Task: estimate the PBEsol0 result for trigonal GaAlCu$_2$O$_4$ [P$\bar{3}$m1].
Answer: computed direct band gap 4.378 eV

Q: What does DFT (LDA) give for orthorhombic Mo$_3$WSe$_8$ [Pmm2] (remark: doubtful: it includes the strain energy of another functional's geometry)?
A: The ΔH$_f$ is -0.69 eV atom⁻¹.

Task: estimate the DFT-PBE result for monoclinic ZnCd$_3$Se$_2$Te$_2$ [Cm] ([001] axis strained by -3%, remaining dimensions unchanged).
Answer: computed band-gap energy 0.52 eV

Q: What does DFT-PBE give for orthorhombic IrFeP [Amm2] (-1% isotropic strain within the (001) plane)?
A: The largest local spin magnetic moment μ$_{spin}$ is 2.359 μB, the E(ε) − E(0) is 1.885 meV atom⁻¹ and the ⟨σ$_∥$⟩ (tension positive) is -2.434 GPa.

Q: What does PET-MAD-S 1.6 (machine-learned potential) give for trigonal InScN$_2$ [P$\bar{3}$m1]?
A: The Hill shear modulus is 126.8 GPa, the Hill Young's modulus E$_H$ is 312.7 GPa, the elastic stiffness constant C$_{11}$ is 385.6 GPa, the elastic stiffness constant C$_{12}$ is 108.8 GPa, the elastic stiffness constant C$_{13}$ is 94.62 GPa and the elastic stiffness constant C$_{33}$ is 391.2 GPa.

Q: What does DFT-PBEsol give for alpha-cristobalite GeO2 [P41212]?
A: The hole effective mass (harmonic mean over directions) is 2.706 m_0 and the maximum phonon frequency at Γ (simulation cell) is 907.7 1/cm.

Q: What does DFT-PBEsol give for a sheet of In3GaSe3S (+0.75% biaxial strain in its plane)?
A: The CBM depth below vacuum is 4.47 eV.

Q: What does DFT (LDA) give for one-dimensional long-period superstructure Cu$_3$Pd [P4/mmm]?
A: The electronic DOS in a window of about ±0.4 eV centered on the Fermi energy is 0.278 states/eV per atom.

Task: estimate the DFT-PBEsol result for cubic NbC.
Answer: bulk modulus B 322 GPa
Experiment gives it a bulk modulus of 311 GPa (NaCl type).

Q: What does PBE+D3(BJ) give for SnMo3S8 [P-6m2] (remark: doubtful: the gap is so narrow that the bands may be crossed or inverted)?
A: The computed band-gap energy is 0.05 eV.

Task: estimate the WC result for orthorhombic MoTi [Cmmm].
Answer: bulk modulus B 189 GPa

Q: What does DFT-PBE give for In5AlN6 [Pmm2]?
A: The ΔH$_f$ is -0.08 eV atom⁻¹.

Task: estimate the DFT-r2SCAN result for trigonal Y$_2$O$_3$ [P$\bar{3}$m1] (cell parameters taken from Gd$_2$O$_3$).
Answer: computed band-gap energy 4.49 eV
In experiments on unstrained Y2O3 (cubic, Ia-3), the band gap is 5.6 eV.

Q: What does DFT (LDA) give for a freestanding sheet of MoReW$_2$O$_8$?
A: The E$_{vac}$ − E$_F$ is 5.18 eV.

Q: What does rigid-ion Morse (force field) give for rhombohedral Ti$_2$NiCoO$_6$ [R3]?
A: The elastic stiffness constant C$_{44}$ is 53.92 GPa.

Task: estimate the PET-OMat-S (machine-learned potential) result for NiZrF6 [Fm-3m].
Answer: Hill shear modulus 35.72 GPa, Hill Young's modulus E$_H$ 93.92 GPa, elastic stiffness constant C$_{11}$ 195.3 GPa, elastic stiffness constant C$_{12}$ 28.99 GPa and elastic stiffness constant C$_{44}$ 18.63 GPa

Q: What does DFT-PBEsol give for orthorhombic TiGe$_2$O$_6$ [C222] (P = 7.5 GPa)?
A: The longest Ti bond length in the first coordination shell is 1.771 angstrom and the volumetric strain is -8.230 %.

Q: What does DFT-r2SCAN give for hexagonal ScTe [P6$_3$/mmc] (-1.5% axial strain in the [11$\bar{2}$0] direction)?
A: The lattice parameter c is 13.85 angstrom, the volumetric mass density is 5.649 g/cm³, the mean nearest-neighbour (NN) spacing is 2.916 angstrom, the distance from scandium to the closest atom in its first coordination shell is 2.896 angstrom, the longest Sc bond length in the first coordination shell is 2.990 angstrom and the strain averaged over the two transverse directions is 0.496 %.
When unstrained ScTe (P63/mmc) is measured, a = 4.097, c = 13.602 Å (293 K, diffraction). When unstrained ScTe (hexagonal, P63/mmc) is measured, the density is 5.65 g/cm³ (298 K).

Task: estimate the PBE+D3(BJ) result for tetragonal PbF$_4$ [I4/mmm].
Answer: frequency of the lowest Γ-point optical mode (negative values denote imaginary frequencies) 110.1 1/cm, mean electronic dielectric constant ε$_∞$ 3.027 and isotropically averaged refractive index n(λ → ∞) 1.740

Q: What does LAK give for Y2Sc2GaN5 [R3m]?
A: The computed band-gap energy is 1.02 eV.

Task: estimate the DFT-r2SCAN result for P2S5 [Fdd2].
Answer: volumetric mass density 2.086 g/cm³, mean nearest-neighbour (NN) spacing 1.989 angstrom, lattice parameter a 9.816 angstrom, unit cell dimension b 21.15 angstrom, lattice parameter c 6.818 angstrom and mean first-shell distance at the S site 2.083 angstrom
In the lab, P2S5 (P2S5, P-1) shows a density of 2.09 g/cm³.

Task: estimate the SevenNet-0 (machine-learned potential) result for tetragonal NbZrBa$_2$O$_6$ [P4/mmm].
Answer: frequency of the lowest Γ-point optical mode (negative values denote imaginary frequencies) 72.65 1/cm

Q: What does DFT-PBE give for tetragonal rutile SnO$_2$?
A: The elastic stiffness constant C$_{33}$ is 374.4 GPa, the elastic stiffness constant C$_{44}$ is 84.37 GPa, the Poisson's ratio ν$_H$ in the Hill approximation is 0.289, the longitudinal wave speed c$_L$ in a polycrystal is 6.545 km s⁻¹, the transverse sound velocity v$_t$ of the polycrystalline aggregate is 3.564 km s⁻¹ and the Debye characteristic temperature from elastic data is 508.5 K.
Experiment gives SnO2 (P42/mnm) a C33 of 449.6 GPa (single crystal), a C44 of 103.1 GPa (cassiterite (rutile structure), 298 K), a Poisson's ratio of 0.294 (rutile, 298 K, Hill average from single-crystal constants, ultrasonic pulse), a longitudinal speed of sound of 6.95 km/s (cassiterite), a transverse speed of sound of 3.84 km/s (rutile) and a Debye temperature of 570 K.

Q: What does DFT-r2SCAN give for a freestanding sheet of ScTeCl (uniaxial strain ε$_{xx}$ = +1%, x ∥ shortest lattice vector)?
A: The average electron effective mass is 0.87 m_0.

Q: What does DFT-PBE give for trigonal AlScAg$_2$O$_4$ [P$\bar{3}$m1]?
A: The Hill shear modulus is 45.45 GPa, the Hill Young's modulus E$_H$ is 122.5 GPa, the elastic stiffness constant C$_{11}$ is 213.2 GPa, the elastic stiffness constant C$_{12}$ is 75.42 GPa and the elastic stiffness constant C$_{13}$ is 71.55 GPa.

Task: estimate the GW (G0W0@PBE) result for hexagonal Ba$_2$CsPCl$_2$ [P$\bar{6}$m2].
Answer: computed band-gap energy 2.12 eV

Task: estimate the WC result for orthorhombic CuLa [Pnma] (remark: doubtful).
Answer: electronic DOS in a window of about ±0.2 eV centered on the Fermi energy 0.701 states/eV per atom

Q: What does DFT-PBEsol give for tetragonal FePbO$_2$ [P4/mmm]?
A: The volumetric mass density is 8.917 g/cm³, the mean nearest-neighbour (NN) spacing is 2.380 angstrom, the lattice parameter a is 3.398 angstrom, the lattice parameter c is 4.760 angstrom and the avg. NN distance at the Pb site (6 neighbors) is 2.395 angstrom.

Task: estimate the DFT-PBE result for hexagonal TaVC$_2$ [P$\bar{6}$] (+2.4% (11$\bar{2}$0) biaxial strain, out-of-plane dimension fixed) (remark: doubtful: the average over energy may be far from the value at the Fermi level itself, and can even change the other way).
Answer: electronic DOS in a window of about ±0.4 eV centered on the Fermi energy 0.559 states/eV per atom

Task: estimate the DFT-PBEsol result for AlSbO2Se2 [Cmmm].
Answer: electronic DOS in a window of about ±0.2 eV centered on the Fermi energy 0.361 states/eV per atom

Task: estimate the MACE-MPA-0 (machine-learned potential) result for rhombohedral TiSi$_4$C$_5$ [R3m].
Answer: frequency of the lowest Γ-point optical mode (negative values denote imaginary frequencies) 110.9 1/cm

Task: estimate the HSE06@PBE result for orthorhombic Nb$_2$O$_5$ [Pmmn] (-2% axial strain in the [001] direction).
Answer: computed band-gap energy 3.90 eV
As measured, unstrained Nb2O5 (phase not stated) has a band gap of 3.4 eV (approximate).